Calculations on CuGaW$_2$O$_8$ in P2 with PBEsol yield a m$_e$* of 1.55 m₀. Calculations on a sheet of MoWTe3S with r2SCAN yield an average nearest-neighbour interatomic distance of 2.564 angstrom, a geometric thickness (center to center of the outermost atoms) of 3.837 angstrom, an a-axis lattice constant of 6.885 angstrom, a b of 11.97 angstrom and an average distance from the Mo site to its first coordination shell of 2.415 angstrom. Calculations on Ni$_9$Ga$_3$C in P4/mmm ((001) in-plane biaxial strain of +1.5%, no out-of-plane cell relaxation) with PET-OMat-S (machine-learned potential) yield a strain energy of 6.224 meV/atom and a half-trace of the in-plane stress tensor (compression negative) of 5.718 GPa. Calculations on a nanosheet of tin monoxide (uniaxial strain ε$_{xx}$ = -1.5%, x ∥ shortest lattice vector) with r2SCAN yield a VBM depth below vacuum of 5.76 eV. With r2SCAN, we obtain for silicon carbide in P6$_3$/mmc a density of states within about 0.2 eV of the Fermi energy of 0.104 states/eV per atom. With CHGNet 0.3.0 (machine-learned potential), we obtain for MgCd in P3m1 (+4.5% biaxial strain in the (0001) plane, other dimensions held) a strain energy of 18.29 meV/atom and a half-trace of the in-plane stress tensor (compression negative) of 2.506 GPa. Calculations on ordered Zr$_{0.5}$Ti$_{1.5}$VN$_3$ in Pmm2 (biaxial ε$_∥$ = +1.6%, (001) plane) with PET-MAD-S 1.6 (machine-learned potential) yield a cell volume per atom of 9.9 Å³/atom. As measured, unstrained HfO2 (P21/c) has a volume of 11.53 Å³/atom (diffraction). With RPBE, we obtain for hafnium oxide in Pca2$_1$ (biaxial ε$_∥$ = -2.4%, (001) plane) a cell volume per atom of 11.1 Å³/atom. Calculations on a nanosheet of ordered GaSe$_{0.5}$S$_{0.5}$ with PBEsol (remark: doubtful) yield a VBM depth below vacuum of 6.21 eV. With PBEsol, we obtain for HfWTi3C5 in R3m a cell volume per atom of 10.4 Å³/atom. With PET-OMat-S+D3(BJ) (machine-learned potential), we obtain for lanthanum arsenate in I4$_1$/amd (at a pressure of 16 GPa) a lowest q = 0 optical phonon frequency ν$_{opt}$ (minus sign if imaginary) of -104.7 cm-1. Calculations on a sheet of CuI with PBE yield a lowest q = 0 optical phonon frequency ν$_{opt}$ (minus sign if imaginary) of 24.94 cm-1. With PBE, we obtain for Zn$_4$InGaO$_7$ in P6$_3$/mmc (biaxial ε$_∥$ = -1.2%, (0001) plane) a strain energy of 2.799 meV/atom and a half-trace of the in-plane stress tensor (compression negative) of -3.070 GPa. Calculations on Sr2HfZrO6 in Amm2 with rVV10 yield a cell volume per atom of 14.5 Å³/atom. Calculations on MoNbAl6 in C2/m (at 8 GPa) with PBEsol yield a cell volume per atom of 14.5 Å³/atom. Experimentally, GaSb (F-43m) has a band gap of 0.73 eV (298 K). With HSE06@PBE, we obtain for gallium antimonide-I a computed bandgap of 0.96 eV. Calculations on TiIn in Pm$\bar{3}$m with PBEsol (remark: doubtful: it includes the strain energy of another functional's geometry) yield a formation enthalpy of -0.05 eV/atom. Experimentally, GaN (P63mc) has a volume of 11.52 Å³/atom (diffraction). Calculations on cubic gallium nitride with GFN1-xTB (tight binding) yield a cell volume per atom of 12.9 Å³/atom. With PBE, we obtain for ordered In$_{0.25}$Ga$_{0.25}$Sc$_{0.5}$N in R3m a m$_e$* of 0.20 m₀. Calculations on YSi$_2$TaO$_8$ in I$\bar{4}$m2 with PBE yield a lowest q = 0 optical phonon frequency ν$_{opt}$ (minus sign if imaginary) of 125.2 cm-1, a ⟨ε$_∞$⟩ of 4.165, a direction-averaged n(0) of 2.041 and a Δn (n$_e$ − n$_o$) of 0.090. With r2SCAN, we obtain for Fe-microcline (KFeSi$_3$O$_8$) a largest on-site spin moment of 4.100 μ_B. With PBEsol, we obtain for ordered Ga$_{0.75}$Al$_{0.25}$N in Pm (+2.4% strain applied along the [010] axis) an a-axis lattice constant of 5.120 angstrom, a b of 3.240 angstrom, a c-axis length of 5.434 angstrom, a calculated density of 5.382 g/cc, an average nearest-neighbour interatomic distance of 1.924 angstrom and a smallest first-neighbour distance of nitrogen of 1.897 angstrom. With WC, we obtain for MnCoS in F$\bar{4}$3m (at a pressure of 6 GPa) a density of states within about 0.2 eV of the Fermi energy of 0.574 states/eV per atom, an average Fermi velocity of 2.657 10⁵ m/s, a spin polarization around the Fermi energy of 99.73 % and a largest on-site spin moment of 3.157 μ_B. Calculations on rhombohedral AgBiSe2 in R-3m (-1.5% uniaxial strain along [0001]) with PBE yield an average transverse strain of 0.493 %.